Compound; Symmetry; Theory; Result; expt.
InBr; #63; HSE06 hybrid DFT; "a-axis lattice constant 4.578 angstrom; b-axis length 12.613 angstrom; lattice parameter c 4.676 angstrom"; a = 4.46, b = 12.39, c = 4.73 Å (diffraction, on the paper's own axes)
PbMg2; #225; AM05; a-axis lattice constant 6.850 angstrom; a = 6.836 Å (300 K)
CrB-type NiPr; -; rev-vdW-DF2; "a-axis lattice constant 3.834 angstrom; b-axis length 10.572 angstrom; lattice parameter c 4.319 angstrom"; a = 3.831, b = 10.543, c = 4.369 Å (diffraction, on the paper's own axes)
Au2Nb; #191; PBE+D3; "a-axis lattice constant 4.633 angstrom; lattice parameter c 2.732 angstrom"; a = 4.63, c = 2.73 Å (diffraction)
B11 AgZr; -; r2SCANh; "a-axis lattice constant 3.480 angstrom; lattice parameter c 6.598 angstrom"; a = 3.47 Å (TiCu type (B11))
SrSeO4; P21/c; r2SCAN meta-GGA; "a-axis lattice constant 6.871 angstrom; b-axis length 7.355 angstrom; lattice parameter c 8.665 angstrom; beta 127.03 °"; b = 7.34 Å (single crystal, single-crystal X-ray diffraction, on the paper's own axes)
B2 ScAg; Pm-3m; RPBE; a-axis lattice constant 3.479 angstrom; a = 3.412 Å (experimental lattice constant quoted from earlier work)
Na2O2; P-62m; DFT (PBEsol); "a-axis lattice constant 6.195 angstrom; lattice parameter c 4.433 angstrom"; a = 6.22, c = 4.47 Å